Compound & Space group & System & experimental value & Method & Remark & Calculated minimum direct energy gap [eV] \\
\hline
tetragonal tungsten(VI) oxide & #129 & - & WO3 (P21/c): smallest direct gap 3.5 eV (direct optical gap, photoelectrochemical) & WC & - & 0.554 \\
Ruddlesden-Popper Sr2TiO4 & I4/mmm & +1.5% biaxial strain in the (100) plane, other dimensions held & - & B3LYP & - & 3.932 \\
lead(II) fluoride & #225 & -1.2% equibiaxial strain in (001) & unstrained PbF2 (Fm-3m): band gap 5.84 eV (298 K, reflectance) & HSE06@PBE & - & 5.824 \\
GeSiO4 & #65 & - & - & r²SCAN0 & - & 5.983 \\
Ce3ZrO8 & #123 & - & - & HSE06 & - & 3.670 \\
SiC & F-43m & on the lattice of GeC & unstrained SiC (3C, F-43m): smallest direct gap 5.8 eV (X5v-X1c critical point transition, assigned with band calculation, reflectivity) & GW (G0W0 from LDA) & - & 5.356 \\
Ba3HfTi2O9 & P4mm & - & - & HSE06 & - & 3.404 \\
BVO & #125 & -1% equibiaxial strain in (001) & - & WC & - & 1.381 \\
SnWO5 & #31 & -4.5% equibiaxial strain in (010) & - & PBE0@PBE & - & 3.730 \\
ScAl3O6 & #146 & -1.5% equibiaxial strain in (0001) & - & PBE0 & - & 8.275 \\
zinc metasilicate & #155 & - & - & GW (G0W0 from PBE) & - & 5.606 \\
4H-SnS2 & P63mc & - & SnS2 (CdI2 type (C6), P-3m1): smallest direct gap 2.88 eV (direct transition, optical absorption) & rev-vdW-DF2 & - & 1.221 \\
Cd4ZnSe5 & I-4m2 & +0.8% uniaxial strain along [001] & - & mBJ & - & 1.979 \\
CdSnSiGeO7 & P1 & - & - & PBEsol & - & 2.046 \\
Cd2Zn2S3Se & #156 & +3.6% strain along the [1-100] axis, no transverse cell relaxation & - & HSE06@PBE & - & 1.539 \\
SnGeS2 & - & free-standing 2D crystal, uniaxially strained in-plane by -0.75%, normal to a shortest lattice vector & - & LDA & - & 1.413 \\
CsCl-type CsAu & Pm-3m & at 4 GPa & - & HSE06@PBE & - & 1.190 \\
Sn3Si5 & #15 & under uniaxial strain of -1.2% in the [100] direction & - & PBE0@PBE & - & 1.691 \\
wurtzite gallium(III) phosphide & - & - & GaP (P63mc): band gap 2.19 eV (nanostructure, film, 10 K, photoluminescence excitation) & PBE0 & - & 2.901 \\
ScPb2NbO6 & #38 & - & ScPb2NbO6 (alloy, Pm-3m): band gap 3.2 eV (optical absorption edge) & HSEsol & - & 3.815 \\
wurtzite boron nitride & - & -3% strain along the [11-20] axis, no transverse cell relaxation & BN (hexagonal (h-BN), P63/mmc): smallest direct gap 6.45 eV (film, doped, 300 K, photocurrent excitation spectroscopy) & PBE+D3(BJ) & - & 8.103 \\
brizziite (sodium antimonate) & - & - & band gap 3.6 eV (ilmenite) & revPBE & - & 2.341 \\
c-boron phosphide & - & - & BP (F-43m): smallest direct gap 4.25 eV (film, photo- and electroreflectance) & GW (G0W0 from PBE) & - & 4.309 \\
cooperite (platinum monosulfide) & - & -1% equibiaxial strain in (001) & unstrained PtS (tetragonal, B17, P42/mmc): optical gap 0.8 eV (polycrystal) & PBEsol & doubtful & 0.426 \\